DFT results

With r2SCAN, we obtain for RbLu<sub>2</sub>F<sub>7</sub> in Cccm a formation energy per atom of -4.1 eV/atom.
Calculations on La<sub>2</sub>GeSiSe in R3m with PBEsol yield a 300 K nanowire resistivity for a square cross section 8 nm on a side of 41.9 μΩ cm.
Calculations on LiMgVO4 in Imma (no spin) with r2SCAN yield a formation energy per atom of -2.7 eV/atom.
In the lab, UO2Cl2 (Pnma) shows a volume of 20.99 Å³/atom (diffraction). With r2SCAN, we obtain for UO2Cl2 in Pnma a volume per atom of 22 Å³ per atom.
Calculations on Pt<sub>2</sub>InS<sub>3</sub> in P-3m1 with r2SCAN yield a density of 8.53 g/cc, a cohesive energy E<sub>c</sub> of 4.30 eV/atom and a DOS at E<sub>F</sub> of 0.257 per eV per atom.
With r²SCAN+rVV10 with independent particles and HSE06's gap, at 589 nm, we obtain for KBr<sub>2</sub>Cl in P2/m (gap: HSE06, wavelength: 589, thickness: 500) an optical birefringence at λ = 589 nm (provided ħω is below the direct bandgap) of 1.700.
Calculations on Sr2RhIr3 in R-3m with PBEsol yield a formation energy per atom of -0.2 eV/atom.
With r2SCAN, we obtain for KAg<sub>2</sub>SbS<sub>4</sub> in I-42m a magnetic moment of 0.0 μ_B/atom.